First-principles data

1. tysonite-type bismuth(III) fluoride, (0001) slab, 7.2 Å film: r2SCAN+SOC calculated band-gap energy 4.55 eV
2. Li₅AgCu [No. 44]: optPBE-vdW calculated band-gap energy 0.00 eV
3. Co2Ni2Ru3 [Cm]: HSE06 calculated band-gap energy 0.00 eV
4. SnNi2S3 [P-3m1]: GAM (remark: doubtful: it relaxed to a cell whose proportions differ from the given one's by over 8%) calculated band-gap energy 0.00 eV
5. SrMg₂As₂ [No. 164], (101̄1) slab, 10.1 Å film: HSE06 calculated band-gap energy 2.11 eV
6. Al₅Si [No. 189], (101̄0) slab, 8.4 Å film: LDA calculated band-gap energy 0.00 eV
7. CoAuCu₄Sn₆ [No. 12], (1 0 0) slab, 12.5 Å film: HSE06 calculated band-gap energy 0.00 eV
8. Sc₂InGa₂N₅ [No. 12], (0 1 0) slab, 9.0 Å film: HSE06 calculated band-gap energy 2.53 eV
9. CaMg₆Zn₆ [No. 191], (101̄1) slab, 4.2 Å film: HSE06 calculated band-gap energy 0.00 eV
10. corundum-type diindium trioxide [No. 167], (0001) slab, 9.7 Å film: PBEsol+D3(BJ) calculated band-gap energy 1.40 eV; vs measured: bulk In2O3 (corundum (α), R-3c): optical gap = 3.7 eV
11. Zn₂InAl₂, (100) slab, about 10 Å thick (on the ordered crystal's own axes), with Tl for the outermost In: HISS calculated band-gap energy 0.00 eV
12. UPt [No. 166], (112̄0) slab, 8.5 Å film: HSE06 calculated band-gap energy 0.00 eV; vs measured: bulk UPt (phase not stated): band gap = 0 eV (a metal, no gap)
13. Tl₂HgSiTe₄ [No. 121], (0 0 1) slab, 7.0 Å film: HISS calculated band-gap energy 0.00 eV
14. SrCaAg₂As₂ [No. 164], (112̄0) slab, 6.7 Å film: HSE06 calculated band-gap energy 0.47 eV
15. PdCu₆ [No. 123]: BLYP calculated band-gap energy 0.00 eV
16. Ta3NbN4 [Imm2], (100) surface, 5.9 Å film: PBEsol calculated band-gap energy 0.00 eV
17. Hf₃RhCo₂Al₃ [No. 189], (101̄0) slab, 5.9 Å film: HSE12s calculated band-gap energy 0.00 eV
18. Y₃Sc₂InN₆ [No. 65], (0 1 0) slab, 14.2 Å film: r²SCAN calculated band-gap energy 0.71 eV
19. Rh₃Co₄ [No. 166], (112̄0) slab, 6.5 Å film: GAM calculated band-gap energy 0.00 eV
20. Sc₄PtNi₂Au [No. 166], (101̄0) slab, 3.9 Å film: HSE03 calculated band-gap energy 0.00 eV
21. Sr₃AlGaAs₄ [No. 5]: r2SCAN0 calculated band-gap energy 2.48 eV
22. K₃Na₃Bi₂ [No. 156]: HSE06 calculated band-gap energy 0.34 eV
23. PdZrWSe6 [Cm], sheet, 1 layer: rVV10 calculated band-gap energy 0.00 eV
24. ZrTiAg [I4mm], (100) surface, 9.3 Å film: HSE12+SOC calculated band-gap energy 0.00 eV
25. MgZn₂O₃ [No. 9]: HISS calculated band-gap energy 4.16 eV; vs measured: MgZn2O3 (alloy, P63mc): band gap = 3.99 eV (film, optical transmission)
26. Ti₃Mo₂Pt [No. 65], (0 1 0) slab, 13.2 Å film: MS-PBEl calculated band-gap energy 0.00 eV
27. SnTiPtSe6 [P312]: HSE06+D3(BJ) calculated band-gap energy 0.81 eV
28. Cu₈Al, (100) slab, about 8 Å thick ({110} on the underlying cubic axes), with Ag for the outermost Cu: HSE06 calculated band-gap energy 0.00 eV
29. La₄PdPt₃Si₄ [No. 5]: r²SCAN calculated band-gap energy 0.00 eV
30. Pd₂Au₂Al [No. 139], (1 0 1) slab, 8.6 Å film: HSE06 calculated band-gap energy 0.00 eV
31. Zr₂Sn, (100) slab, about 8 Å thick: SCAN+rVV10 calculated band-gap energy 0.00 eV
32. Ti₂InN MAX phase, (101̄0) slab, 10.6 Å film: HSE06 calculated band-gap energy 0.00 eV; vs measured: bulk Ti2InN (Cr2AlC type, P63/mmc): band gap = 0 eV (a metal, no gap)